Computed values

HSE06 predicts that Ga4AlAs3Sb2 [Imm2, no. 44] (under an applied pressure of 1 GPa) has a mean atomic volume of 24.8 Å³ per atom.
HSE06 predicts that Mg2Cu3Si [R-3m, no. 166] has a calculated bandgap energy of 0.00 eV.
r2SCAN gives TlPbBr3 [R-3c] a hole effective mass mh* harmonically averaged over directions of 0.333 m_0 and a relative energy E_rel (reference: Pnma structure) of 41.29 meV atom⁻¹.
PET-OMat-S (machine-learned potential) predicts that ZrTiZnGa [I-4m2] (-2.4% biaxial strain in the (001) plane) has a strain energy per atom of 7.095 meV atom⁻¹ and an average of the two in-plane principal stresses (tension taken as positive) of -2.737 GPa.
PET-OMat-S (machine-learned potential) gives CrPt3As2 [Ibam, no. 72] (remark: not the ground state) a formation energy from the elements of -0.07 eV atom⁻¹.
r2SCAN gives HfNi7 [P-6m2, no. 187] a mean atomic volume of 11.6 Å³ per atom.
PBEsol predicts that WSn3S4Se4 [R3m, no. 160] has a calculated bandgap energy of 0.00 eV.
r2SCAN predicts that Rb2Au2HfTe4 [C2/m, no. 12] has a mean atomic volume of 31.7 Å³ per atom.
rev-vdW-DF2 predicts that CaS2C2O6Cl6 [R-3] (remark: doubtful) has a hole effective mass mh* harmonically averaged over directions of 3.186 m_0.
r2SCAN gives BeGePSb [Cc, no. 9] a mean atomic volume of 21.1 Å³ per atom.
HSE06 gives Ti2Cu3 [P4/nmm, no. 129] (under biaxial strain of +3.6% in the (001) plane, other dimensions fixed) a density of electronic states g(E) within roughly 0.2 eV on either side of the Fermi level of 0.326 states/eV per atom, a spin polarisation of the electronic states near the Fermi level of -0.67 %, a largest on-site spin moment of 0.510 μ_B, a strain energy per atom of 32.19 meV atom⁻¹ and an average of the two in-plane principal stresses (tension taken as positive) of 9.461 GPa.
Vashishta (force field) predicts that coesite (silica) [C2/c, no. 15] has a mean atomic volume of 11.8 Å³ per atom. In the lab, SiO2 (C2/c) shows a volume of 11.38 Å³/atom (diffraction).